DFT results

Within r²SCAN, PaZrC2 in R-3m is found to have a shear modulus of 127 GPa and an E-modulus of 316 GPa.

Mn2Pd5I in P-4m2, tetragonal was studied in r²SCAN, where its shear modulus equals 21 GPa and its E-modulus equals 54 GPa.

SrLaPd2 in Pmmn, orthorhombic was studied in r²SCAN, where its shear modulus equals 19 GPa and its E-modulus equals 51 GPa.

OsSiTe in Pmn21, orthorhombic was studied in r2SCAN+rVV10, where its shear modulus equals 110 GPa and its E-modulus equals 267 GPa.

CaMgHf2N4 in R-3m was studied in r²SCAN, where its shear modulus equals 140 GPa and its E-modulus equals 336 GPa.

Within r²SCAN, Ti2GeSi3 in Amm2, orthorhombic is found to have a shear modulus of 105 GPa and an E-modulus of 248 GPa.

HfTa2O3(PO4)2F2 in P21, monoclinic was studied in r2SCAN+rVV10, where its shear modulus equals 52 GPa and its E-modulus equals 117 GPa.

When MoAlB (Cmcm) is measured, the shear modulus is 151.2 GPa (layered orthorhombic MoAlB, ceramic, 300 K, resonant ultrasound spectroscopy) and the Young's modulus is 372.9 GPa (layered orthorhombic MoAlB, ceramic, 300 K, resonant ultrasound spectroscopy). MoAlB MAB phase was studied in r²SCAN, where its shear modulus equals 155 GPa and its E-modulus equals 378 GPa.

Within r2SCAN+rVV10, TlIn2Ga2O6(AsO4) in R-3 is found to have a shear modulus of 61 GPa and an E-modulus of 162 GPa.

Within r2SCAN+rVV10, Lu2O2Se in P-3m1, trigonal is found to have a shear modulus of 75 GPa and an E-modulus of 190 GPa.

Within r²SCAN, NaScTi2Se2S4 in C2/m, monoclinic is found to have a shear modulus of 20 GPa and an E-modulus of 48 GPa.

Within r2SCAN+rVV10, InAl3S4 in P2/m, monoclinic is found to have a shear modulus of 16 GPa and an E-modulus of 40 GPa.